DFT results

Q: What does r2SCAN+rVV10 give for Rb2MgNiCl6 (space group P-3m1)?
A: The average volume per atom is 24.8 Å3/atom.

Task: estimate the GGA-PBE result for cubic RbMgF3.
Answer: ρ 3.93 g/cm3, ΔE vs. competing phases -17 meV per atom and crystal binding energy relative to isolated atoms 4.38 eV per atom

Q: What does r²SCAN give for BaYb4O5 (space group R-3m)?
A: The maximum local moment m_max is 0.24 μ_B, the net magnetization is 0.05 T, the absolute DOS spin polarization at EF is 89 % and the energetic preference for ferromagnetism over the lowest-lying alternative ordering is 2 meV per magnetic atom.

Q: What does r²SCAN give for Li5Be2Cd3P5 (space group P1) (no spin)?
A: The enthalpy of formation is -0.53 eV per atom.

Q: What does r²SCAN give for Hf2InC MAX phase?
A: The magnetic moment per atom is 0.00 Bohr magnetons per atom.

Task: estimate the r²SCAN result for ZnMnO2 (space group R-3m).
Answer: magnetic moment per atom 0.00 Bohr magnetons per atom

Q: What does r²SCAN give for AgFe3Se5 (space group Cm)?
A: The enthalpy of formation is -0.29 eV per atom.

Q: What does r²SCAN give for Ti2Mn3Ga (space group C2/m)?
A: The bulk modulus B is 91 GPa.

Task: estimate the r²SCAN result for delafossite CuNbN2.
Answer: magnetic moment per atom 0.00 Bohr magnetons per atom

Q: What does r2SCAN+D4 give for Si4H11Cl3 (space group P1)?
A: The average volume per atom is 16.3 Å3/atom.

Task: estimate the r²SCAN result for TiGeSi4O12 (space group I-4).
Answer: average volume per atom 20.3 Å3/atom

Q: What does HSE give for MoO3 (space group Pm)?
A: The calculated minimum direct band gap is 2.04 eV.
When MoO3 (orthorhombic alpha-MoO3, Pnma) is measured, the smallest direct gap is 3.2 eV (nanostructure, diffuse reflectance spectroscopy).

Q: What does r2SCAN+rVV10 give for TcBr3 (space group Pmmn)?
A: The ρ is 5.13 g/cm3, the ΔE vs. competing phases is 31 meV per atom and the crystal binding energy relative to isolated atoms is 3.27 eV per atom.

Q: What does GGA-PBEsol give for NaAgF4 (space group I4/mcm)?
A: The average volume per atom is 13.5 Å3/atom.
As measured, it has a volume of 13.50 Å³/atom (diffraction).

Task: estimate the r2SCAN+rVV10 result for NaOH·3H2O (space group Pc).
Answer: enthalpy of formation -1.17 eV per atom

Task: estimate the HSE result for ilmenite KSbO3.
Answer: bulk modulus K at the HSE06 level 73 GPa, HSE06 shear modulus G 36 GPa and Young's modulus E from the HSE06 hybrid functional 93 GPa